Simulation summary

formula & symmetry & case & measured & method & result \\
\hline
TaNb$_3$C$_4$ & No. 221 & - & - & SevenNet-0 (machine-learned potential) & Hill-averaged shear modulus G$_H$ 135.8 GPa; Hill-averaged Young's modulus 354.5 GPa; c$_{11}$ 605.9 GPa; c$_{12}$ 151.9 GPa; c$_{44}$ 95.01 GPa; Poisson's ratio (Voigt–Reuss–Hill average) 0.305 \\
β-quartz GeO$_2$ & - & - & GeO2 (P42/mnm): volume 9.21 Å³/atom (diffraction) & MACE-MPA-0 (machine-learned potential) & volume per atom 16.8 Å³/atom \\
inverse spinel MgGa2O4 & Imma & +0.75% uniaxial strain along [001] & - & DFT-PBEsol & distance from Mg to its farthest first-shell neighbor 2.071 Å; average transverse strain -0.256 % \\
Zr3HfO8 & P-4m2 & +2.25% biaxial strain in the (001) plane, other dimensions held & - & DFT-PBE & strain-induced change in total energy 19.52 meV/atom; average in-plane normal stress (+ tensile, − compressive) 11.64 GPa \\
Ge$_3$Si & No. 156 & uniaxial ε_[0001] = -1.5%, ε$_⊥$ = 0 & - & Tersoff (force field) & strain-induced change in total energy 2.693 meV/atom; longitudinal stress in uniaxial tension (+) or compression (−) -2.650 GPa \\
MgZn$_3$O$_4$ & No. 8 & - & - & DFT-PBEsol & lattice parameter a 11.79 Å; lattice constant b 3.253 Å; cell length c 5.605 Å; theoretical density 4.992 g cm⁻³; mean nearest-neighbour distance 1.968 Å; cell angle beta (conventional cell) 118.4 deg \\
SnSi4CGe4 & R3m & - & - & PET-OMAD-S (machine-learned potential) & volume per atom 20.1 Å³/atom \\
WS$_2$ & - & freestanding sheet, -1% equibiaxial in-plane strain & - & GFN1-xTB (tight binding) & strain-induced change in total energy 2.473 meV/atom; average in-plane stress σ$_{2D}$ (+ tensile, − compressive) -1.323 N/m \\